Q: What does PBEsol give for the AgCoAl(100) surface (I4mm, No. 107) (thickness t = 4.3 Å)?
A: The mean distance to the nearest neighbour is 2.442 Å, the distance between the film's outermost nuclei is 3.595 Å and the shortest distance between two atoms is 2.183 Å.

Task: estimate the PBE result for Cl substituting for Se in HfSSe (P-6m2) (1 in 8) (remark: doubtful).
Answer: density of states within about 0.4 eV of the Fermi level 0.267 states/eV per atom

Q: What does HSE06 give for AgScS2 (R3m, No. 160)?
A: The computed band gap is 2.28 eV.

Task: estimate the vdW-DF-C09 result for MnCo2Ge (Fm-3m, No. 225).
Answer: density of states within about 0.4 eV of the Fermi level 0.446 states/eV per atom and largest spin moment on one atom 2.948 μB
When it is measured, the ordered moment is 3.61 μB (for Mn, spin moment, neutron scattering).

Q: What does PBEsol give for Al3Ga5N8 (I-4m2, No. 119)?
A: The volume is 11.0 Å³ per atom.

Task: estimate the HSE06 result for a nanosheet of SnSb2S2Te2 (R3m, No. 160) (1 monolayer) (remark: doubtful).
Answer: ionization potential 5.35 eV

Q: What does PBEsol give for In substituting for Ga (next to 4 As) in Ga3Al2P3As2 (Cm) (1 in 9)?
A: The substitution energy is 0.51 eV.

Task: estimate the SevenNet-l3i5+D3(BJ) (machine-learned potential) result for Co4SiGe3 (R3, No. 146).
Answer: volume 11.7 Å³ per atom

Task: estimate the PBEsol result for MoSi2-type Ti2Zn.
Answer: density of states within about 0.4 eV of the Fermi level 0.905 states/eV per atom

Q: What does PET-OMat-S (machine-learned potential) give for neutral V_S (site 1 of 2) in Cd2SSe (P3m1, No. 156) (32-atom supercell, elemental reference states)?
A: The formation energy is 2.83 eV.

Task: estimate the PET-OMAD-S+D3(BJ) (machine-learned potential) result for GaAl3P2Sb2 (R3m, No. 160).
Answer: shear modulus (Hill average) 29.66 GPa, Young's modulus (Hill average) 77.44 GPa, elastic constant C11 105.8 GPa, elastic constant C12 46.02 GPa, elastic constant C13 40.98 GPa and elastic constant C33 130.6 GPa

Task: estimate the PBEsol result for NbVO5 (Cm).
Answer: lattice constant a 12.28 Å, lattice constant b 3.699 Å, lattice constant c 3.999 Å, density 4.093 g/cm³, mean distance to the nearest neighbour 1.765 Å and mean distance from Nb to its 6 nearest neighbours 1.996 Å

Task: estimate the PBE0@PBE result for the SiTe2(110) surface (I-42d, No. 122) (thickness t = 11.1 Å).
Answer: electron affinity 4.01 eV

Q: What does LDA give for the Zn3S2Se(11-20) surface (P3m1, No. 156) (thickness t = 3.9 Å)?
A: The ionization potential is 6.19 eV.

Task: estimate the LDA result for NiAs-type CrTe (P63/mmc).
Answer: net magnetic moment 1.60 μB per atom
Experiment gives it a saturation moment per atom of 1.065 μB (10 K, magnetisation against field).

Q: What does revPBE give for ZrCo2 (Fd-3m)?
A: The density of states within about 0.4 eV of the Fermi level is 1.193 states/eV per atom.